Calculated properties

Compound; Space group; lab value; Method; Remark; Enthalpy of formation [eV per atom]
MoOCl2 (molybdenum oxide dichloride); C2/m, monoclinic; formation enthalpy -126 kcal/mol (298 K); revPBE; it relaxed far from the starting structure; -1.25
α-tellurium(IV) oxide; -; formation enthalpy -322.7 kJ/mol; optB88-vdW; -; -1.15
AlTi4N3 MAX phase; -; -; vdW-DF2; -; -1.42
BaMn2As2; I4/mmm; -; LAK; -; -0.91
Th3P4-type La3Te4; -; -; GGA-PBE; -; -1.60
C15 ZrCo2; -; formation enthalpy -107 kJ/mol, or -0.371 eV/atom (298 K, direct synthesis calorimetry); B3LYP; -; -0.16
KAl3(SO4)2(OH)6; R-3m; formation enthalpy -5170 kJ/mol (alunite, 298 K); r²SCAN+D4; -; -2.03
MgCu2-type HfMo2; -; formation enthalpy -19.2 kJ/mol (powder, high-temperature direct synthesis calorimetry); BLYP; -; -0.17
CeRu2Si2; I4/mmm, tetragonal; -; PBE0; -; -1.10
KOH; P21/c; KOH (monoclinic, P21/m): formation enthalpy -424.7 kJ/mol (298.15 K); r²SCAN0; -; -1.44
monoclinic dibarium titanate; -; formation enthalpy -2243 kJ/mol; PBE+D3; -; -3.09
Bi2Ga4O9; Pbam, orthorhombic; -; r²SCAN+D4; -; -1.89
tetragonal Mn2B; I4/mcm; formation enthalpy -0.316 eV/atom (tetragonal, 298 K); r²SCAN0; -; 0.24
PtCu3; Pm-3m; formation enthalpy -43.2 kJ/mol, or -0.112 eV per atom; MS2; -; -0.13
C15 LuFe2; -; -; BEEF-vdW, with its ensemble's spread; -; -0.14
Magnéli phase V5O9; P-1, triclinic; formation enthalpy -3380.4 kJ/mol (298 K); revTPSS; -; -2.37
Cu2O(SO4); C2/m; formation enthalpy -223.8 kcal/mol (single crystal, 298 K); r²SCAN+D3; -; -1.09
B20 manganese silicide; -; formation enthalpy -58.8 kJ/mol (298 K); r²SCAN+D4; -; -0.38
GdAl2; Fd-3m, cubic; -; B3LYP; -; -0.58
Pb7Bi4Se13; C2/m, monoclinic; -; vdW-DF3-opt2; -; -0.47
jeppeite (potassium hexatitanate); -; -; vdW-DF2; -; -3.26
ZnSc2S4 thiospinel; -; -; GGA-PBEsol; -; -1.64
KB6 (potassium hexaboride); Pm-3m, cubic; -; HSE; -; 0.01
dinickel orthosilicate spinel; -; formation enthalpy -328 kcal/mol (spinel, 298 K); r²SCAN+D3; -; -1.98